First-principles data

| Formula | Space group | Functional | Remark | Result | measured |
|---|---|---|---|---|---|
| B2 HfRh | - | optB86b-vdW | - | atomic volume 17.1 Å³/atom | volume 16.80 Å³/atom (diffraction) |
| Sr2InNbO6 | P21/c | r²SCAN | - | heat of formation -2.90 eV atom⁻¹ | - |
| HfB2O5 | P21/c | rev-vdW-DF2 | - | atomic volume 8.6 Å³/atom | - |
| BaTm2ZnO5 | Pnma | revPBE+D3 | of the electrons alone, at long wavelengths | refractive index n 2.12; birefringence 0.0220 | - |
| zircon-type HoVO4 | - | rVV10 | - | aggregate shear modulus 51.4 GPa; Young's modulus (isotropic average) 137 GPa; isotropic Poisson's ratio 0.335; elastic stiffness c11 255 GPa; elastic stiffness c12 50.0 GPa; elastic stiffness c13 85.7 GPa | C11 246.4 GPa |
| rutile CrO2 | - | HSE06+D3 | - | Debye temperature TD 833 K | - |
| monazite SmPO4 | - | HSE06+D3 | of the electrons alone, at long wavelengths | refractive index n 1.79; birefringence 0.0605 | - |
| CaB6 | Pm-3m | PBE0 | - | calculated smallest direct gap 1.05 eV | band gap 1.0 eV |
| half-Heusler ErPdSb | - | B3LYP | 4f levels left out | calculated bandgap energy 0.88 eV | band gap 0.28 eV (polycrystal, Arrhenius slope of high-temperature resistivity) |
| Tl3AsSe3 | R3m | SCAN | - | calculated bandgap energy 0.98 eV | band gap 1.3 eV |
| nickelphosphide (Ni3P) | - | r2SCAN, Reuss's bound at 300 K | - | bulk modulus B 208 GPa | bulk modulus 195 GPa (295 K, synchrotron XRD in a diamond anvil cell with neon) |
| Ba3Bi2TeO9 | P-3c1 | optB86b-vdW | - | calculated smallest direct gap 2.18 eV | - |
| xenotime TbPO4 | - | revPBE+D3 | without LO-TO splitting | highest-frequency Γ mode without LO–TO splitting 1025 cm⁻¹ | highest zone-centre phonon 1049 cm⁻¹ (zircon, single crystal, 298 K, highest Raman-active mode, B1g internal; 11 of 12 expected Raman modes observed, polarized Raman) |
| β-PbO2 | P42/mnm | revPBE | - | atomic volume 15.2 Å³/atom | volume 13.88 Å³/atom (diffraction) |
| ScAu | Pm-3m | MS2 | - | a 3.370 Å | a = 3.369 Å (experimental lattice constant quoted from earlier work) |
| LaNiC2 | Amm2 | PBE0 | - | atomic volume 13.8 Å³/atom | - |
| NbMn2 | P63/mmc | PET-OMATPES (a learned potential that was trained on r2SCAN), at its own relaxed structure and not DFT's | - | heat of formation -0.07 eV atom⁻¹ | formation enthalpy -45.2 kJ/mol (at 298 K, by drop calorimetry) |
| LaPdBi | F-43m | PBEsol | - | bulk modulus B 80 GPa | - |
| Ba2ZnSi2O7 | C2/c | B3LYP | - | atomic volume 15.4 Å³/atom | volume 14.81 Å³/atom (293 K, diffraction) |
| Heusler-type Mn3Si | - | r²SCAN | - | a 5.645 Å | a = 5.722 Å (cubic DO3 (ordered Fe3Al type), powder X-ray diffraction) |
| orthorhombic KClO4 | - | PBE | - | heat of formation -0.64 eV atom⁻¹ | formation enthalpy -432.8 kJ/mol (298.15 K) |
| Ca4GdO(BO3)3 | Cm | rVV10 | - | bulk modulus B 104 GPa | - |
| KCu3S2 | C2/m | r2SCAN-L | - | atomic volume 17.9 Å³/atom | volume 18.23 Å³/atom (diffraction) |
| Li2GeO3 | Cmc21 | vdW-DF-cx | - | atomic volume 10.8 Å³/atom | volume 10.66 Å³/atom (diffraction) |